Simulation summary

Task: estimate the MACE-MPA-0 (machine-learned potential) result for HfTiMnNi (space group P4mm) (on the lattice of HfTiMnRh) (remark: without LO-TO splitting).
Answer: highest phonon wavenumber at q = 0 (without LO–TO splitting) 244 1/cm

Q: What does HSE12 give for MoCo3Al2 (space group P4/mmm)?
A: The mean atomic volume is 11.4 Å^3/atom.

Task: estimate the WC result for χ-WCo3.
Answer: net magnetization 0.21 μ_B/atom

Q: What does DFT-PBEsol give for Ba2ScO3F (space group P4/nmm)?
A: The static dielectric constant ε0 is 20.1.

Q: What does mTASK give for Cu2ZnSiSe2Te2 (space group Fmm2) (uniaxially strained by +1% along [001])?
A: The calculated E_gap is 0.94 eV.

Q: What does rSCAN give for Ga2S5 (space group I4/m) (remark: doubtful)?
A: The average electron effective mass is 0.34 mₑ.

Task: estimate the PET-OMat-S (machine-learned potential) result for Ti3PtCo2 (space group P4/mmm).
Answer: lowest Γ-point phonon frequency excluding acoustic modes (imaginary reported as negative) 58.98 1/cm

Q: What does DFT-r2SCAN give for InGa4As4Sb (space group R3m)?
A: The calculated E_gap is 0.00 eV.

Q: What does DFT-r2SCAN give for TaCo2Cu (space group P4/mmm)?
A: The lattice parameter a is 3.799 Å, the c-axis lattice parameter is 3.339 Å, the crystallographic density Dx is 12.49 g cm⁻³ and the average nearest-neighbor distance ⟨dNN⟩ is 2.529 Å.

Q: What does DFT-PBEsol give for La2PdIrIn4 (space group Amm2)?
A: The longitudinal sound velocity vl (polycrystalline) is 3.674 km s⁻¹, the transverse sound velocity vt of the polycrystalline aggregate is 1.764 km s⁻¹ and the Debye temperature ΘD from the average sound velocity is 208.2 K.

Task: estimate the vdW-DF-cx result for zinc tin diarsenide (ZnSnAs2) (space group R3m).
Answer: mean atomic volume 25.7 Å^3/atom
As measured, ZnSnAs2 (I-42d) has a volume of 25.04 Å³/atom (diffraction).

Task: estimate the SCAN result for MgHf3P4 (space group Pm-3m).
Answer: formation energy -1.18 eV per atom

Q: What does DFT-r2SCAN give for Sr2Ag2Al (space group Immm)?
A: The formation energy is -0.29 eV per atom.

Q: What does DFT-PBEsol give for TaRu5Al4 (space group P4/mmm)?
A: The lattice parameter a is 3.033 Å, the c-axis lattice parameter is 14.91 Å, the crystallographic density Dx is 9.616 g cm⁻³ and the average nearest-neighbor distance ⟨dNN⟩ is 2.597 Å.

Task: estimate the PET-OMAD-S (machine-learned potential) result for ordered VSi0.75Ge0.25 (space group R3).
Answer: transverse sound velocity vt of the polycrystalline aggregate 3.639 km s⁻¹ and Debye temperature ΘD from the average sound velocity 512.9 K

Task: estimate the DFT-HSE06 result for Pd5In (space group R32).
Answer: mean atomic volume 15.7 Å^3/atom